Simulation summary

## Pb5S3Se2 [R-3m], (11-20) face, film 4.2 angstroms in thickness
PET-OMAD-S (machine-learned potential) results
surface energy per unit area: 0.26 J m⁻²

## VHf2NbO8 [I-4]
PBEsol results
formation enthalpy: -2.99 eV/atom

## TiRu2NbO8 [Cmmm], neutral O vacancy (next to 1 Nb, 1 Ru and 1 Ti), 24-atom supercell
r2SCAN results
average outward displacement of the defect's nearest neighbors: -0.022 Å
largest atomic shift in the host crystal: 0.364 Å

## In2SeS [Pmn2_1]
LDA results
atomic volume: 23.7 Å³/atom

## rock-salt TiN [Fm-3m], neutral H in an interstitial position, 32-atom simulation cell, Ti-rich chemical potentials
SevenNet-0 (machine-learned potential) results
E_form: 1.67 eV

## HfWC [P3m1]
SevenNet-l3i5 (machine-learned potential) results
G_Hill: 84.02 GPa
VRH-averaged elastic modulus E: 226.3 GPa
C11: 353.9 GPa
C12: 167.3 GPa
C13: 201.7 GPa
C33: 366.4 GPa

## AuCu3-type ScIn3 [Pm-3m], neutral O in an interstitial position, 32-atom simulation cell, In-rich chemical potentials
r2SCAN results
remark: doubtful: it includes the strain energy of another functional's geometry
E_form: -2.06 eV

## half-Heusler TiFeSb, (110) face, film 10.4 angstroms in thickness
BLYP results
density of states within about 0.2 eV of the Fermi energy: 0.972 states/eV per atom
spin polarization P close to the Fermi level: -17.24 %
maximum local spin moment: 1.864 μ_B

## MoSSe [P3m1], neutral Se vacancy (site 2 of 4), 36-atom supercell
PBE+D3(BJ) results
calculated widest band gap in the vicinity of the Fermi level: 0.352 eV
calculated HOMO-LUMO gap: 0.352 eV
measured: MoSSe (P3m1): optical gap = 1.78 eV (film, 1 layer, 0 K, photoluminescence of the neutral exciton)

## In2Ga4AsP5 [Cm]
r2SCAN results
atomic volume: 22.4 Å³/atom

## HgZn3Te2Se2 [Cm]
Stillinger-Weber (force field) results
transverse elastic wave velocity in the polycrystal: 2.033 km/s
elastic-constant Debye temperature TD: 226.8 K

## BaSrF2Cl2 [Imma]
PBE results
incompressibility: 42 GPa

## GeSi2C2Sn [P3m1], N replacing C (next to 4 Si), 1 of 8 replaced
LDA results
density of states within about 0.4 eV of the Fermi energy: 0.111 states/eV per atom

## TiNiGe [Pnma]
PBE results
formation enthalpy: -0.67 eV/atom

## Cu3Au-type VPt3, (111) face, film 6.8 angstroms in thickness
PBE results
density of states within about 0.2 eV of the Fermi energy: 1.294 states/eV per atom
spin polarization P close to the Fermi level: 49.55 %
maximum local spin moment: 1.242 μ_B

## Y2TaNbO8 [C2], neutral Y vacancy (site 2 of 2), 24-atom supercell
PBE results
remark: doubtful: the cell isn't fully relaxed
net spin magnetization integrated over the cell: 1.67 μ_B
maximum local spin moment: 0.190 μ_B

## Nb2AsP [Imm2], neutral P vacancy, pure-element reservoirs, 36-atom supercell
PBE results
E_form: 4.30 eV

## Hf3Zr2N5 [C2/m], neutral N vacancy (next to 3 Hf and 3 Zr), pure-element reservoirs, 30-atom supercell
revPBE results
remark: doubtful: it includes the strain energy of another functional's geometry
E_form: 2.76 eV

## CsLaNF [R3m], (11-20) face, film 7.7 angstroms in thickness
PBE+D3(BJ) results
ionisation energy: 1.96 eV

## zinc-blende AlP [F-43m], (110) face, film 3.9 angstroms in thickness
PBE results
ionisation energy: 6.05 eV

## YAlO3 [R32], N substituting for O (next to 2 Al and 2 Y), 16.7% N
LDA results
net spin magnetization integrated over the cell: 1 μ_B
maximum local spin moment: 0.245 μ_B

## HfZrO3Te, isolated sheet
HSE06@PBE results
calculated widest band gap in the vicinity of the Fermi level: 1.549 eV
calculated HOMO-LUMO gap: 1.549 eV

## NaCrSe2 [R-3m]
PBEsol+U results
maximum local spin moment: 3.149 μ_B
measured: ordered moment = 2.3 μB (for Cr, neutron diffraction)

## Sn2SiGeO8 [Pmmm]
SevenNet-0+D3(BJ) (machine-learned potential) results
formation enthalpy: -1.88 eV/atom

## Pb3GeSe4, isolated sheet
PBE results
remark: doubtful
CBM depth below vacuum: 3.06 eV

## CaCo2As2 [I4/mmm], (100) surface, 6.0 Å film
PBE results
electron work function: 4.11 eV

## HfSi, (100) slab, about 14 Å thick, with zirconium in place of the outermost hafnium
WC results
density of states within about 0.2 eV of the Fermi energy: 0.523 states/eV per atom

## Sr2Pb2ZrSnTi2O12 [I4mm]
r2SCAN results
remark: doubtful: it includes the strain energy of another functional's geometry
formation enthalpy: -2.82 eV/atom

## Pd3P2S8 [P-3m1], isolated sheet, 2-layer-thick film
PBE+D3(BJ) results
calculated Eg^dir: 1.699 eV

## rutile (TiO2), (001) face, film 4.4 angstroms in thickness
LDA results
remark: doubtful: it includes the strain energy of another functional's geometry
surface energy per unit area: 2.40 J m⁻²
measured: TiO2 (rutile, P42/mnm): mean surface energy = 2.2 J/m² (anhydrous surface)

## In2Al2N3As [Pm]
r2SCAN results
formation enthalpy: -0.58 eV/atom

## ThNi2Ge2 [I4/mmm], Sb replacing Ge, +0.75% biaxial strain in the (001) plane (indexed on the ordered cell), 1 in 10
PET-OMat-S (machine-learned potential) results
energy of substitution: 0.24 eV